First-principles data

double perovskite NbYbSr$_{2}$O$_{6}$ / r2SCAN / magnetic moment per atom 0.00 Bohr magnetons per atom
Li$_{3}$Bi intermetallic (P6/mmm) / r2SCAN / cell volume per atom 28.7 Å3/atom
ScZrGe2 (Pmmn) / r2SCAN / magnetic moment per atom 0.00 Bohr magnetons per atom
Ra2BaUO6 (Fm-3m) / r2SCAN / density ρ 7.84 g/cm³ / formation energy with respect to competing phases 64 meV atom⁻¹ / E$_{coh}$ per atom 5.90 eV/atom
Ba$_{18}$Dy$_{7}$Ga$_{5}$O$_{36}$ (barium dysprosium gallium oxide) (P321) / HSE06 / density ρ 6.92 g/cm³ / formation energy with respect to competing phases 66 meV atom⁻¹
cotunnite TaON / HSE06 / calculated band-gap energy 1.00 eV; vs experimental value: TaON (P21/c): band gap 2.25 eV (powder, optical)
PbBi$_{2}$Se$_{4}$ (lead bismuth selenide) (R$\bar{3}$m) / r2SCAN / density ρ 7.44 g/cm³ / E$_{coh}$ per atom 3.00 eV/atom
CuPdPtS$_{3}$ (copper palladium platinum sulfide) (P$\bar{4}$m2) / r2SCAN / magnetic moment per atom 0.00 Bohr magnetons per atom
KNbP$_{2}$O$_{8}$ (C2/m) / r2SCAN / cell volume per atom 15.0 Å3/atom; vs experimental value: KNbP2O8 (P21/c): volume 14.96 Å³/atom (diffraction)
OsPS (P21/c) / PBE / density ρ 9.11 g/cm³ / formation energy with respect to competing phases -22 meV atom⁻¹ / E$_{coh}$ per atom 5.46 eV/atom; vs experimental value: density 9.24 g/cm³ (arsenopyrite type, 298 K, X-ray density)
TiRa$_{2}$PoO$_{6}$ (P4mm) / r²SCANh / calculated band-gap energy 3.01 eV
Fe$_{4}$Al$_{3}$CrO$_{12}$ (iron aluminum chromium oxide) (R3) / r²SCAN+U / maximum on-site magnetic moment 3.93 Bohr magnetons / magnetization 0.19 T / energy of the lowest non-ferromagnetic order relative to the ferromagnetic state -144 meV per magnetic atom
K2PdI2Br4 (Imm2) / HSE06 / calculated band-gap energy 0.55 eV
YPt$_{5}$ intermetallic (P6$_{3}$mc) / r2SCAN / density ρ 16.79 g/cm³ / E$_{coh}$ per atom 6.09 eV/atom / electronic DOS g(E$_{F}$) 0.944 per eV per atom
NaNdTe$_{2}$ (sodium neodymium telluride) (I4$_{1}$/amd) / r²SCAN+rVV10 / ΔH$_{f}$ -1.56 eV/atom
V$_{4}$InAlC$_{2}$ (vanadium indium aluminum carbide) (P$\bar{6}$m2) / r2SCAN / ΔH$_{f}$ -0.50 eV/atom
Ta$_{2}$V$_{2}$Fe$_{3}$ intermetallic (P6/mmm) / r2SCAN / density ρ 11.09 g/cm³ / formation energy with respect to competing phases 39 meV atom⁻¹ / E$_{coh}$ per atom 5.71 eV/atom
CePt$_{5}$Sb (cerium platinum antimonide) (R$\bar{3}$m) / r2SCAN / cell volume per atom 18.5 Å3/atom; vs experimental value: CePt5Sb (R-3): volume 18.37 Å³/atom (293 K, diffraction)
CoRhSi$_{2}$ (cobalt rhodium silicide) (P2$_{1}$) / r²SCAN+rVV10 / magnetic moment per atom 0.00 Bohr magnetons per atom
Cs$_{2}$NaTlH$_{6}$ (cesium sodium thallium hydride) (Fm$\bar{3}$m) / AFQMC on cohesion (with the RPA's size correction) / atomisation energy per atom calculated with AFQMC 1.92 eV/atom / correlation share of E$_{coh}$ 38 %
KLiF$_{2}$ (potassium lithium fluoride) (Pna2$_{1}$) / r2SCAN / ΔH$_{f}$ -3.00 eV/atom
MoNi$_{4}$Rh$_{4}$ intermetallic (I4/mmm) / PBE / cell volume per atom 12.8 Å3/atom
Cu2CoO4 (P-1) / r²SCANh / maximum on-site magnetic moment 0.68 Bohr magnetons / magnetization 0.16 T / energy of the lowest non-ferromagnetic order relative to the ferromagnetic state 480 meV per magnetic atom
Gd$_{2}$LaO$_{3}$Cl$_{3}$ (Pmmn) / PBE / cell volume per atom 18.6 Å3/atom
CuYTeS (P2$_{1}$/c) / r²SCAN+D4 / ΔH$_{f}$ -1.36 eV/atom
PtCuAl intermetallic (P$\bar{3}$m1) / r2SCAN / ΔH$_{f}$ -0.68 eV/atom
TiMnIr$_{2}$ intermetallic (Fm$\bar{3}$m), transition: Curie / r²SCAN linear response, mean field / mean-field Curie temperature from linear-response theory 419 K
PbB$_{2}$O$_{4}$ (C222) / PBE / ΔH$_{f}$ -1.80 eV/atom; vs experimental value: PbB2O4 (phase not stated): formation enthalpy -372 kcal/mol (polycrystal, 298 K, solution calorimetry)
Sr$_{3}$LaP$_{3}$ (strontium lanthanum phosphide) (Cc), temperature: 300, doping: 20 / r²SCAN with spin-orbit coupling / inertial (conductivity) effective mass at room temperature with 10²⁰ electrons/cm³ 1.73 mₑ / n-type PF_max (300 K, τ = 10 fs) 22.9 μW/(cm K²) / maximum n-type power factor along the best axis at room temperature (τ = 10 fs) 26.0 μW/(cm K²) / hole conductivity effective mass m*$_{c}$ (p = 10²⁰ cm⁻³, T = 300 K) 0.68 mₑ / power factor S²σ at optimal hole doping at room temperature for a relaxation time of 10 fs 6.6 μW/(cm K²) / (S²σ)_max for hole doping along the highest-PF axis (CRTA, τ = 10 fs, T = 300 K) 7.1 μW/(cm K²)
hexagonal GdCl$_{3}$ / PBE / magnetic moment per atom 0.00 Bohr magnetons per atom; vs experimental value: saturation moment per atom 1.75 μB
Cs$_{2}$SnF$_{6}$ (cesium tin fluoride) (P$\bar{3}$m1) / r²SCAN+rVV10 / density ρ 4.96 g/cm³ / formation energy with respect to competing phases -80 meV atom⁻¹ / E$_{coh}$ per atom 4.22 eV/atom
Li2NiP (P63/mmc) / r2SCAN / cell volume per atom 12.7 Å3/atom